First-principles data

ordered Si₀.₅Ge₀.₅ in P2₁/m, monoclinic, +2.4% equibiaxial strain in (001)
functional: GW (G0W0@PBE)
calculated bandgap: 0.69 eV
expt.: Si0.5Ge0.5 (alloy, amorphous): optical gap = 1.45 eV (film, hydrogenated a-Si,Ge:H, about 50 at.% Ge, glow discharge, Tauc plot)

InAlO₃ in R3c, rhombohedral
functional: MACE-MPA-0+D3(BJ) (machine-learned potential)
atomic volume: 10.3 A^3/atom

ordered Sn₀.₅Ge₀.₅Se, 2D sheet
functional: rev-vdW-DF2
remark: doubtful
a-axis lattice constant: 4.030 Å
b-axis length: 4.464 Å
longest Sn–neighbour distance in the first coordination sphere: 2.789 Å

GaSe in P-6m2
functional: GW (G0W0@PBE)
calculated bandgap: 1.61 eV
expt.: band gap = 1.99 eV (band-edge photoluminescence peak)

LuTaO4 in I-4m2
functional: MACE-MPA-0+D3(BJ) (machine-learned potential)
atomic volume: 14.3 A^3/atom
expt.: LuTaO4 (P2/c): volume = 11.92 Å³/atom (diffraction)

half-Heusler HfNiSi
functional: GW (G0W0@PBE)
calculated E_g (direct): 1.870 eV

MoTa₂VO₈ in Cm, monoclinic
functional: PET-OMat-S (machine-learned potential)
atomic volume: 13.9 A^3/atom

LaAgCu in P-6m2, hexagonal
functional: PET-OMat-S (machine-learned potential)
formation energy per atom: -0.24 eV per atom

ZrSnGe₂O₈ in Cmmm, orthorhombic
functional: SCAN
orientationally averaged effective hole mass (harmonic average): 1.565 m_e

Ge₂SbGaTe₅ in P3m1, trigonal
functional: PET-OMat-S (machine-learned potential)
remark: doubtful: it includes the strain energy of another functional's geometry
formation energy per atom: -0.12 eV per atom

In₄GaAlAs₅P in Cm, monoclinic
functional: DFT (PBE)
calculated bandgap: 0.00 eV

Ti₂N₂O in Cmc2₁, orthorhombic
functional: DFT (PBE)
calculated bandgap: 2.15 eV